Simulation summary

PdPtTe$_2$ in P$\bar{3}$m1, under 3 GPa by revPBE → volume 22.5 Å³/atom
Ni4MnC2P in I4/mcm, tetragonal by DFT-PBE → volume 9.6 Å³/atom
GaSb in F$\bar{4}$3m, in the unit cell of InSb by PBEsol+D3 → calculated bandgap 0.00 eV; vs expt.: unstrained GaSb (zincblende, F-43m): band gap = 0.81 eV (4 K)
CuCo3PtNi3 in P-4m2 by TPSS → near-Fermi-level density of states (DOS, window half-width ≈ 0.2 eV) 1.046 states/eV per atom, spin polarization near the Fermi level -67.98 %, largest atomic spin magnetic moment 1.800 μB
CaZrO$_3$ in I4/mcm by MACE-MPA-0+D3(BJ) (machine-learned potential) (remark: without LO-TO splitting) → highest Γ-point phonon frequency 810 1/cm
Nb$_3$MoS$_2$Se$_6$ in P3m1 by rSCAN (remark: doubtful: it includes the strain energy of another functional's geometry) → E$_{form}$ -0.97 eV per atom
Hf$_2$Co$_3$Pt$_3$B$_2$ in P4mm, in the unit cell of Hf$_2$Rh$_3$Pt$_3$B$_2$ by DFT-PBE → net magnetization 0.03 μ_B/atom
Hf3ZrO8 in Amm2, +1.5% biaxial strain in the (010) plane by DFT-PBEsol → energy relative to the unstrained structure 4.147 meV per atom, mean in-plane stress σ$_∥$ (positive = tensile) 4.253 GPa
InGa3O6 in R3, +2% biaxial strain in the (0001) plane by DFT-PBEsol → direction-averaged hole mass m$_h$ (harmonic mean) 1.820 mₑ, energy relative to the unstrained structure 9.920 meV per atom, mean in-plane stress σ$_∥$ (positive = tensile) 7.821 GPa
Pb$_2$SeTe in R3m by DFT-PBEsol (remark: without LO-TO splitting) → highest Γ-point phonon frequency 152 1/cm
TiGeSiO6 in P2, -3% uniaxial strain along [010] by DFT-r2SCAN → volume 16.6 Å³/atom
RbPbI$_2$Br in P4/mmm by PET-OMat-S (machine-learned potential) → E$_{form}$ -1.17 eV per atom
AuCuBrI in P3m1 by PBE+D3(BJ) → unit-cell parameter a 4.088 Å, c lattice constant 21.50 Å, ρ$_{calc}$ 7.479 g cm⁻³, average nearest-neighbor distance 2.707 Å
HfGe3O8 in P2 by MACE-MPA-0 (machine-learned potential) → volume 10.2 Å³/atom
InBN2 in R-3m by DFT (LDA) → calculated direct gap E$_g$,dir 0.603 eV
In$_6$P$_5$Sb in Cm, uniaxially strained by +0.5% along [100] by DFT-PBEsol → volume 26.8 Å³/atom
Ga$_3$AlAsP$_2$Sb in Amm2 by DFT-r2SCAN (remark: doubtful) → direction-averaged hole mass m$_h$ (harmonic mean) 0.294 mₑ
InBPAs in P3m1 by DFT-PBE → volume 18.6 Å³/atom
LiI in Fm$\bar{3}$m, -3% biaxial strain parallel to (001) by DFT (LDA) → softest optical mode frequency at q = 0 (negative if unstable) 113.0 1/cm, direction-averaged optical dielectric constant 4.623, n$_∞$ (orientational average) 2.150, signed birefringence (n$_ε$ − n$_ω$) 0.014; vs expt.: unstrained LiI (Fm-3m): electronic permittivity = 3.8 (tabulated), refractive index = 1.96 (298 K, Eu-activated)
FeSi in C2/m by revPBE → net magnetization 0.55 μ_B/atom; vs expt.: FeSi (phase not stated): saturation moment per atom = 0.1 μB (5 K, disordered alloy, per Fe atom, magnetisation measurements)
MnRhGe in P-62m, -1% uniaxial strain along [1-100] by DFT-PBEsol → mean transverse normal strain 0.405 %
Lu$_2$TaNbO$_8$ in P2, +2.4% (010) biaxial strain, out-of-plane dimension fixed by DFT-PBE (remark: doubtful) → direction-averaged hole mass m$_h$ (harmonic mean) 1.497 mₑ, energy relative to the unstrained structure 16.93 meV per atom
InNbO$_2$ in R$\bar{3}$m by DFT-PBE → calculated bandgap 0.00 eV
MnFe2Pd in P-6m2 by MACE-MPA-0 (machine-learned potential) → Hill shear modulus 47.97 GPa, E$_{VRH}$ 128.1 GPa, C$_{11}$ 201.8 GPa, C$_{12}$ 119.6 GPa, C$_{13}$ 62.00 GPa, C$_{33}$ 274.3 GPa
VCrP$_8$ in C2 by PET-OMat-S (machine-learned potential) (remark: without LO-TO splitting) → highest Γ-point phonon frequency 482 1/cm
Hf2ZrGeS8 in P-42m, at 5 GPa by MACE-MPA-0 (machine-learned potential) → volume 19.1 Å³/atom
NbSi$_2$CGe$_2$ in P3m1 by SevenNet-l3i5 (machine-learned potential) → volume 16.3 Å³/atom
Ag3Cu5O4 in C2 by PBEsol+U+D3(BJ) → effective mass of electrons 1.32 mₑ
PtIrSi in F$\bar{4}$3m by DFT-PBE → volume 17.2 Å³/atom
TlIn$_2$P$_3$ in P3m1, uniaxially strained by +1.5% along [1$\bar{1}$00] by DFT-PBEsol → energy relative to the unstrained structure 1.373 meV per atom, σ$_{uniaxial}$ (tensile > 0) 1.181 GPa
Hf3GeO8 in Pmm2, at 12 GPa by HSE06@PBE → calculated bandgap 3.88 eV
galena (PbS) in Fm-3m, +1.2% uniaxial strain along [001] by GW (G₀W₀@PBE) → calculated direct gap E$_g$,dir 0.639 eV; vs expt.: unstrained PbS (rocksalt, Fm-3m): smallest direct gap = 0.41 eV (300 K, direct)